DFT results

Compound & Space group & System & expt. & Theory & Volume per atom [Å³ per atom] \\
\hline
cubic SrVO$_3$ & - & -1.2% biaxial strain parallel to (110) & unstrained SrVO3 (Pm-3m): volume 11.32 Å³/atom (diffraction) & SevenNet-0 (machine-learned potential) & 11.8 \\
Ba$_3$Pb$_3$Nb$_4$S$_{16}$ & C2/m, monoclinic & - & - & PBEsol & 27.2 \\
demicheleite-(Br) (bismuth sulfide bromide) & - & - & volume 26.00 Å³/atom (diffraction) & PET-MAD-S 1.6+D3(BJ) (machine-learned potential) & 27.5 \\
Pt$_3$PdGe$_2$Si$_2$ & Pm, monoclinic & +1% biaxial strain parallel to (001) & - & PBEsol & 15.6 \\
ordered Sn$_{0.125}$Si$_{0.875}$C & P3m1, trigonal & ε_[0001] = -3%, uniaxial & - & GFN1-xTB (tight binding) & 11.3 \\
Sr$_3$ZrOsO$_7$ & I4mm, tetragonal & - & - & PBEsol & 13.8 \\
PbHgSe$_2$ & R$\bar{3}$m, rhombohedral & under 1 GPa pressure & - & PBEsol & 25.1 \\
ordered Cd$_{0.75}$Zn$_{0.25}$Se & P2$_1$, monoclinic & ε_[001] = +1.5%, uniaxial & - & PBE & 27.9 \\
CoCu & C2/m & - & - & PBEsol & 10.9 \\
ordered Mg$_{0.75}$Zn$_{0.25}$O & Imm2, orthorhombic & ε_[100] = -1%, uniaxial & - & PBEsol & 11.3 \\
orthorhombic PtSi & Pnma & - & volume 14.95 Å³/atom (diffraction) & PBE & 15.4 \\
HfTiNbN$_3$ & P$\bar{3}$m1, trigonal & ε_[0001] = -3%, uniaxial & - & PET-OMat-S (machine-learned potential) & 10.7 \\